Computed values

MACE-MPA-0+D3(BJ) (machine-learned potential) predicts that monoclinic NaTaOCl4 (C2) has a formation energy of -2.0 eV/atom.
DFT-r2SCAN gives tetragonal SrAlN (P4/nmm) a formation energy of -0.8 eV/atom.
DFT-r2SCAN predicts that NaAg3HfSe4 (P-43m) has a formation energy of -0.8 eV/atom.
DFT (LDA) predicts that orthorhombic CaAl2Te4 (Cccm) has a formation energy of -0.8 eV/atom.
DFT (LDA) gives trigonal MgZn2O3 (P3m1) (remark: doubtful: it includes the strain energy of another functional's geometry) a formation energy of -2.1 eV/atom.
PET-OMat-S (machine-learned potential) gives tetragonal TaSn2 (I4/mcm) a formation energy of 0.0 eV/atom.
r2SCAN+rVV10 gives trigonal Hg5BeSe2Te4 (P3m1) a formation energy of -0.2 eV/atom.
r2SCAN+D3(BJ) predicts that Ag3AuTeSe (Cm) has a formation energy of 0.0 eV/atom.
DFT-PBEsol predicts that trigonal rubidium hexachlorostannate(IV) (Rb2SnCl6) (P-3m1) has a formation energy of -1.5 eV/atom. In experiments on Rb2SnCl6 (Fm-3m), the formation enthalpy is -1529 kJ/mol (powder, 298 K, solution calorimetry).
DFT-PBEsol predicts that rhombohedral InSnO2 (R-3m) has a formation energy of -1.3 eV/atom.
DFT (LDA) predicts that tetragonal NbRuSi (P4/nmm) has a formation energy of -0.6 eV/atom.
DFT-PBEsol gives monoclinic NbRh (P2_1/m) a formation energy of -0.4 eV/atom.
rSCAN gives tetragonal SrTiPt2In (I-4m2) (remark: doubtful: it includes the strain energy of another functional's geometry) a formation energy of -0.8 eV/atom.
r2SCAN+SOC predicts that cubic TiPdZnAl (F-43m) has a formation energy of -0.5 eV/atom.
r2SCAN+SOC predicts that tetragonal V3Zn (P4/mmm) has a formation energy of 0.0 eV/atom.
PET-OMat-S (machine-learned potential) predicts that tetragonal Ca4Cd4Si3Ge (I4mm) has a formation energy of -0.3 eV/atom.
PBEsol+D3 predicts that tetragonal Ga2SnTe (I-42d) has a formation energy of -0.1 eV/atom.
revTPSS gives beta-SrGeP2O8 (remark: doubtful: it includes the strain energy of another functional's geometry) a formation energy of -2.3 eV/atom.
DFT-PBEsol gives orthorhombic rubidium tantalate (RbTaO3) (Cmmm) a formation energy of -2.7 eV/atom.
DFT-PBEsol predicts that hexagonal Ag2SbTe (P-6m2) has a formation energy of 0.0 eV/atom.
DFT-r2SCAN gives Ti2TaMo3 (P3m1) a formation energy of -0.1 eV/atom.
DFT (LDA) gives hexagonal KGaSn (P6_3/mmc) a formation energy of -0.2 eV/atom.
DFT-HSE06 gives rhombohedral MgHfN2 (R-3m) (remark: doubtful: it includes the strain energy of another functional's geometry) a formation energy of -1.6 eV/atom.
DFT-HSE06 predicts that tetragonal Ir4NiPd3Si4 (I-42m) has a formation energy of -0.5 eV/atom.
DFT-HSE06 predicts that tetragonal Sc3MoRu4 (P4/mmm) has a formation energy of -0.6 eV/atom.
DFT-HSE06 gives monoclinic Sr3CoO6 (C2/m) a formation energy of -1.8 eV/atom.
SG4 predicts that cubic LiRuGa2 (Fm-3m) has a formation energy of -0.3 eV/atom.
DFT (LDA) predicts that trigonal Ge4SSe7 (P3m1) (remark: doubtful: it includes the strain energy of another functional's geometry) has a formation energy of -0.1 eV/atom.
r2SCAN+SOC predicts that tetragonal Sc6InN7 (I4/mmm) has a formation energy of -1.9 eV/atom.
SOGGA predicts that Ti2Pt3 (C2/m) has a formation energy of -0.9 eV/atom.
PBEsol+D3 predicts that Mg2Zn3STe4 (R3m) has a formation energy of -0.6 eV/atom.
DFT-PBEsol gives monoclinic Mg4SSeTe2 (Cm) a formation energy of -1.0 eV/atom.